DFT results

Cd4SeSTe2 [Pm] by MACE-MPA-0 (machine-learned potential) -> transverse speed of sound in a polycrystal 1.586 km/s, elastic Debye temperature 166.4 K
Ga$_2$Gd [P6/mmm, No. 191] by r2SCAN -> volume 21.3 Å³/atom [measured: volume = 21.30 Å³/atom (diffraction)]
Pt$_5$S$_5$Se$_3$Te$_2$ [P3m1, No. 156], neutral S on the Pt site (SPt) (site 3 of 5), 45 atoms per supercell by LDA -> density of states within about 0.4 eV of the Fermi level 0.287 states/eV per atom
Pd$_6$ScSn$_2$ [P-62m, No. 189] by SevenNet-0 (machine-learned potential) -> formation energy -0.60 eV/atom
(11-20) CoLaO$_6$Po surface [P312, No. 149], slab thickness = 10.4 Å by HSE06 -> theoretical band gap 1.33 eV
(110) GeRh$_2$SiSr surface [P4/nmm, No. 129], slab thickness = 4.2 Å by r2SCAN (remark: doubtful) -> density of states within about 0.2 eV of the Fermi level 0.502 states/eV per atom
GeSi$_6$Sn [Amm2, No. 38], C atom occupying a Ge lattice site (CGe), 1 of 4 replaced by LDA -> substitution energy 1.88 eV
TiSi2-type Al$_2$Ru, vanadium atom occupying a Ru lattice site, 1 of 8 replaced by r2SCAN -> lattice constant a 4.733 Å, lattice constant b 8.017 Å, lattice constant c 8.810 Å, mean distance from the doped site to its 10 nearest neighbours 2.679 Å, change in volume per atom 1.340 %
AgMo$_7$ [P4/mmm, No. 123], neutral Ag on the Mo site (AgMo) (site 3 of 3), 32 atoms per supercell by r2SCAN -> density of states within about 0.4 eV of the Fermi level 0.807 states/eV per atom
(110) AuHfPd$_2$ surface [P4/mmm, No. 123], slab thickness = 9.7 Å by HSE06 -> theoretical band gap 0.00 eV
AuK$_5$O$_2$Pt [P4/mmm, No. 123], neutral K monovacancy (VK) (14-fold site), 36 atoms per supercell by r2SCAN+D3(BJ) -> net spin moment of the cell 1.013 μB, largest spin moment on one atom 0.216 μB
ε-indium(II) selenide, Cu atom occupying a Se lattice site (CuSe) (site 1 of 2), 1 of 16 replaced by HSE06 -> theoretical gap between filled and empty levels 0.000 eV